First-principles data

Formula; Space group; System; experiment; Method; Remark; Result
Ge5SSeTe3; Cm; +1% biaxial strain in the (001) plane; -; PBEsol; without LO-TO splitting; ω_max(Γ) 235 cm⁻¹
Mg1 Se1 Te4 Zn4; Imm2; uniaxially strained by -1.2% along [001]; -; PBEsol; -; lowest zone-centre optic mode frequency (negative when imaginary) 35.62 cm⁻¹
Na1 O1; Immm; -; Na1 O1 (P-62m): volume 12.48 Å³/atom (diffraction); PBEsol; -; cell volume per atom 13.1 Å^3/atom
Cd1 Rh5; P4/mmm; -; -; PET-OMat-S (machine-learned potential); -; cell volume per atom 15.0 Å^3/atom
KSiO2H; Cmcm; -; -; HSE06; -; theoretical smallest direct gap 6.092 eV
Mn1 Nb2 O6; C2/m; -; -; HSE06; -; largest single-site spin moment (m_max) 4.411 Bohr magnetons
Ag3 Co3 S1 Se5; Cm; -; -; MACE-MPA-0+D3(BJ) (machine-learned potential); doubtful: the cell and its end members may not have kept one structure; mixing energy relative to AgCoS₂ and AgCoSe₂ in the R3̄m structure 2.645 meV/atom
BaZn3Si; I4mm; -; -; PBEsol; without LO-TO splitting; ω_max(Γ) 255 cm⁻¹
Sr3V2O8; R-3m; -2.4% biaxial strain in the (0001) plane; -; r2SCAN; -; strain along the (0001) plane normal 1.567 %
TaCrIr10; C2/m; -; -; PBEsol; -; theoretical E_gap 0.00 eV
KAuCdS2; P2/c; -; -; HSE06+BSE; -; refractive index at 589 nm including excitonic effects 2.522
B4 Mo3 Zr1; Pmm2; -; -; PET-OMat-S (machine-learned potential); -; K_0 250 GPa
B2 RhAl; Pm-3m; -; -; MACE-MPA-0 (machine-learned potential); -; cell volume per atom 13.5 Å^3/atom
Cu1 Ni4 Ta1; F4̄3m; -; -; HISS+SOC; -; electronic density of states near the Fermi level (within about 0.2 eV) 0.434 states/eV per atom
Cu1 Mg1 Se4 Zn2; I4̄2m; -; -; HSE06; without LO-TO splitting; ω_max(Γ) 273 cm⁻¹
Al1 Bi1 S6 Sb2; R3m; -; -; SevenNet-l3i5+D3(BJ) (machine-learned potential); -; cell volume per atom 22.1 Å^3/atom